DFT results

| Crystal | Symmetry | System | experimental value | Method | Remark | Result |
|---|---|---|---|---|---|---|
| PtGe2 | P6/mmm | - | PtGe2 (Pnnm): volume = 17.39 Å³/atom (diffraction) | PBE | - | cell volume per atom 17.4 Å3/atom |
| GaInSc2N4 | Cmmm | - | - | PBE0 | - | calculated band gap 2.08 eV |
| PbTe | Cmcm | - | - | WC | - | total energy with respect to the NaCl-type structure 43.28 meV/atom |
| Mo3WHf2N6 | P3m1 | - | - | rev-vdW-DF2 | - | DOS within ~0.4 eV of EF 0.362 states/eV per atom |
| hcp Y | - | biaxial ε∥ = +1.2%, (0001) plane | - | PBEsol | without LO-TO splitting | highest phonon wavenumber at q = 0 (without LO–TO splitting) 158 cm^-1 |
| Hf2GeSiO8 | I-4 | - | - | MACE-MPA-0 (machine-learned potential) | - | lowest Γ-point phonon frequency excluding acoustic modes (imaginary reported as negative) 131.3 cm^-1 |
| W3MoS2Se6 | P3m1 | -2.4% uniaxial strain along [11-20] | - | GFN1-xTB (tight binding) | - | cell volume per atom 18.1 Å3/atom |
| In2NAs | P-4m2 | on the lattice of In2NP | - | PBEsol | - | G_Hill 22.38 GPa; aggregate Young's modulus Y (VRH) 62.72 GPa; elastic tensor component C11 142.2 GPa; elastic tensor component C12 87.28 GPa; elastic tensor component C13 94.35 GPa; elastic tensor component C33 121.7 GPa |
| MgCd3S2Se2 | P3m1 | - | - | RPBE | - | cell volume per atom 28.1 Å3/atom |
| MoCSi | I4mm | biaxial ε∥ = +3%, (001) plane | - | r²SCAN | - | cell volume per atom 13.2 Å3/atom |
| anatase TiO2 | I41/amd | - | volume = 11.17 Å³/atom (diffraction) | vdW-DF | - | cell volume per atom 12.0 Å3/atom |
| VTiHf2N4 | Cmmm | biaxial ε∥ = +1%, (001) plane | - | PBEsol | - | cell volume per atom 10.5 Å3/atom |